Simulation summary

[HSE06] monoclinic Y2Se3 (#12), +1.5% (001) biaxial strain: lowest q = 0 optical phonon frequency ν_opt (minus sign if imaginary) = 73.13 cm-1
[PBEsol] monoclinic Sr2CaAu3Si6 (#12), cell parameters taken from Sr2CaPd3Si6: lowest q = 0 optical phonon frequency ν_opt (minus sign if imaginary) = 53.49 cm-1
[HSE06] orthorhombic Ti4Bi2Sb5As (#38), (010)-plane biaxial strain: +2.4%, cell clamped out of plane: computed band-gap energy = 0.00 eV
[r2SCAN] trigonal Cd2Be2SeTe3 (#156): ΔE_f = -0.44 eV atom⁻¹
[BEEF-vdW] anatase-type TaNO, -1.5% (001) biaxial strain: volume = 13.3 Å³/atom; vs measured: unstrained TaNO (P21/c): volume 10.66 Å³/atom (diffraction)
[PBEsol] orthorhombic ordered GaAs0.8P0.2 (#44): lowest q = 0 optical phonon frequency ν_opt (minus sign if imaginary) = 63.82 cm-1
[PBEsol+SOC] orthorhombic LiLa2O3H (#71): computed direct gap E_g,dir = 2.623 eV
[LDA] rhombohedral In6GaNAs6 (#160): DOS within ~0.4 eV of E_F = 0.108 states/eV per atom
[AK13] orthorhombic InNbO4 (#30): average high-frequency dielectric constant = 4.655, direction-averaged n(0) = 2.158
[r2SCAN] NbGe (P63/mmc): ρλ perpendicular to the c-axis = 9.252 10⁻¹⁶ Ω m², c-axis resistivity–mean free path product = 5.898 10⁻¹⁶ Ω m²
[HSE12s] monoclinic La2Co2RhNi (#12) (remark: doubtful: it relaxed to a cell whose proportions differ from the given one's by over 8%): volume = 19.4 Å³/atom
[PET-OMAD-S (machine-learned potential)] trigonal YScPd2Ga2 (#164): bulk modulus K = 98 GPa
[GFN1-xTB (tight binding)] Ga3AlPAs3 (R3m), at 4 GPa: volume = 21.7 Å³/atom
[LDA] rhombohedral Bi (R-3m): volume = 33.5 Å³/atom; vs measured: volume 35.38 Å³/atom (diffraction)
[r2SCAN] cubic ordered Al0.25In0.75N (#221): volume = 11.7 Å³/atom
[r2SCAN+D3(BJ)-ATM] tetragonal ScZrGa (#129): computed band-gap energy = 0.00 eV
[r2SCAN+rVV10+SOC] monoclinic Hf4TaNbC6 (#12): ΔE_f = -1.04 eV atom⁻¹
[DD-PBE0+SOC] tetragonal AuH4WNS4 (#82), cell parameters taken from AgH4WNS4: computed direct gap E_g,dir = 2.711 eV
[SevenNet-0 (machine-learned potential)] tetragonal Ca4PBiO (#107): volume = 24.9 Å³/atom
[HSE06+D3] trigonal BeS (#164), -2% (0001) biaxial strain: computed band-gap energy = 4.56 eV; vs measured: unstrained BeS (F-43m): band gap 5.5 eV
[HSE06] tetragonal FeSi2 (remark: without LO-TO splitting): top zone-centre optical mode = 580 cm-1
[LAK] cubic LiHfPtTl (#216): computed direct gap E_g,dir = 1.919 eV
[SOGGA] orthorhombic ordered Si0.5Sn0.5 (#25): computed band-gap energy = 0.29 eV
[M06] trigonal SrAl2C2 (#164), +1% (0001) biaxial strain: computed band-gap energy = 1.94 eV
[PET-OMat-S (machine-learned potential)] cubic CrPdFe4 (#216): volume = 12.5 Å³/atom
[rev-vdW-DF2] tetragonal Cs3Ag2Cl2Br3 (#139), -1% uniaxial strain parallel to [110]: ΔE vs. the undeformed cell = 0.410 meV atom⁻¹, uniaxial tensile stress (negative in compression) = -0.354 GPa
[rSCAN] cubic Ti3Sn (#221), -0.5% uniaxial strain parallel to [111]: computed band-gap energy = 0.00 eV
[BLYP] VPd2Al (Fm-3m), on the lattice of VNi2Al: DOS within ~0.2 eV of E_F = 1.068 states/eV per atom, Fermi velocity averaged over the Fermi surface = 2.388 10⁵ m/s, degree of spin polarisation around E_F = 38.31 %, largest local magnetic moment (spin contribution) = 1.324 μB
[PBEsol] tetragonal ordered Zr2Si0.25Ge0.75 (#89): ΔE_f = -0.82 eV atom⁻¹
[PET-OMat-S (machine-learned potential)] tetragonal CaPdNiP2 (#119), +2.4% uniaxial strain parallel to [001]: lowest q = 0 optical phonon frequency ν_opt (minus sign if imaginary) = 85.75 cm-1
[PBEsol] stannite Cu2CdGeSe4 (#121), +0.8% uniaxial strain parallel to [100]: volume = 22.7 Å³/atom
[HSE06] orthorhombic ScPtNiCu (#47): lowest q = 0 optical phonon frequency ν_opt (minus sign if imaginary) = 143.3 cm-1